Calculated properties

r²SCAN run on Ga4 In3 P3 Sb4 (R3m), +2.25% [0001] uniaxial strain finished: average volume per atom = 28.0 A^3/atom
GGA-PBEsol run on Ga4 Se8 Sn1 (R3m) finished: average volume per atom = 23.3 A^3/atom
rVV10 run on C2 P2 Te3 (Pnma) finished: average volume per atom = 29.0 A^3/atom
PET-MAD-S 1.6 (machine-learned potential) run on Ir1 La3 Ni2 Pb3 (P-62m) finished: average volume per atom = 23.9 A^3/atom
GGA-PBEsol run on C4 Si2 Ta1 W1 (P3m1) finished: average volume per atom = 11.7 A^3/atom
r²SCAN run on Cu4 Lu1 Y1 Zr6 (I4mm) finished: average volume per atom = 20.2 A^3/atom
rVV10 run on F30 O6 Se7 (R-3) finished: average volume per atom = 12.8 A^3/atom
GGA-PBEsol run on Ta (Fm-3m) finished: average volume per atom = 18.2 A^3/atom [experiment: Ta (P-421m): volume = 18.44 Å³/atom (295 K, diffraction)]
GGA-PBEsol run on In2 N1 Sc6 (Fm-3m), biaxial ε∥ = +3%, (111) plane finished: average volume per atom = 20.5 A^3/atom
HSE run on Cu2 Ni2 Sn3 (Amm2) finished: average volume per atom = 17.0 A^3/atom
GGA-PBEsol run on Cr1 Ni6 P1 (P4/mmm) finished: average volume per atom = 10.5 A^3/atom
GGA-PBEsol run on CsTiI3 (P63/mmc), +1% biaxial strain in the (10-10) plane finished: average volume per atom = 37.0 A^3/atom
r²SCAN run on Br1 Cs1 F6 (R-3m), -1.5% [0001] uniaxial strain finished: average volume per atom = 18.3 A^3/atom [experiment: unstrained Br1 Cs1 F6 (R-3): volume = 17.48 Å³/atom (diffraction)]
GGA-PBEsol run on KTlCdSnS4 (I222) finished: average volume per atom = 24.7 A^3/atom
SevenNet-l3i5 (machine-learned potential) run on Ge2 Ni1 Zr6 (P-62m) finished: average volume per atom = 19.9 A^3/atom
PET-MAD-S 1.6 (machine-learned potential) run on Ag1 Al2 Cu3 Ir2 (R3m), biaxial ε∥ = +2%, (0001) plane finished: average volume per atom = 13.7 A^3/atom
SCAN+rVV10 run on Cd1 Po1 (F-43m) finished: average volume per atom = 36.7 A^3/atom [experiment: volume = 37.01 Å³/atom (diffraction)]
HSE run on L12 Pt3Sn (Pm-3m) finished: average volume per atom = 16.2 A^3/atom [experiment: volume = 16.00 Å³/atom (diffraction)]
PBEsol+D3 run on As1 Br1 Se1 (P63mc) finished: average volume per atom = 25.0 A^3/atom
r2SCAN+rVV10 run on Fe2WCSn (P4/mmm), +1% biaxial strain in the (001) plane finished: average volume per atom = 13.2 A^3/atom
r²SCAN run on Ge6 Mn1 Ni4 (I-42m) finished: average volume per atom = 15.0 A^3/atom
PET-OMat-S (machine-learned potential) run on Al3 Cu1 Ni1 (Imm2) (remark: doubtful: it relaxed to a cell whose proportions differ from the given one's by over 8%) finished: average volume per atom = 13.4 A^3/atom
HSE run on As1 Ir1 Zr1 (P4/nmm) finished: average volume per atom = 19.8 A^3/atom
BEEF-vdW run on LuAg4 (I4/m) finished: average volume per atom = 19.9 A^3/atom [experiment: volume = 18.50 Å³/atom (diffraction)]